[PBEsol] Hf3V3C2N4 [P3m1]: B0 = 283 GPa
[MACE-MPA-0 (machine-learned potential)] LaPtZn2 [R3m]: shear modulus (VRH average) = 22.24 GPa, VRH Young's modulus = 60.12 GPa, elastic constant C11 = 109.0 GPa, elastic constant C12 = 64.28 GPa, elastic constant C13 = 48.80 GPa, elastic constant C33 = 79.60 GPa
[optPBE-vdW] BaNi2P2 [I4/mmm], under 4.5 GPa: lowest q = 0 optical phonon frequency ν_opt (minus sign if imaginary) = 106.2 cm-1
[r2SCAN] TaNb3V4Al4 [Pmm2]: V/N = 16 Å3/atom
[rVV10] H4SnN2F2 [C2/m]: V/N = 10 Å3/atom; vs experiment: volume = 9.46 Å³/atom (293 K, diffraction)
[r²SCAN+rVV10] WB2 [Cmmm]: density of electronic states g(E) within roughly 0.4 eV on either side of the Fermi level = 0.423 states/eV per atom
[PBEsol] Ba2ZrPbO6 [I4/m] (remark: without LO-TO splitting): ω_max(Γ) = 719 cm-1
[rMS-RPBEl] CaFeCoP2 [I-4m2] (remark: doubtful: it relaxed to a cell whose proportions differ from the given one's by over 8%): V/N = 15 Å3/atom
[PBEsol] trigonal Mg3Sb2, +1.5% strain applied along the [0001] axis: V/N = 26 Å3/atom; vs experiment: unstrained Mg3Sb2 (P-3m1): volume = 26.18 Å³/atom (diffraction)
[HSE06+BSE] alpha-CdSO4 [Pmn21], at 8 GPa: refractive index n at 589 nm with electron-hole interaction = 1.822
[PBEsol+DMFT] Ta4RhAu3 [I4/mmm]: largest paramagnetic-state d-shell local moment at long times = 0.077 μ_B, maximum equal-time d-shell moment = 1.229 μ_B, quasi-particle mass in units of the bare band mass = 1.016
[PBEsol] AlB4P3As2 [R3m]: B0 = 128 GPa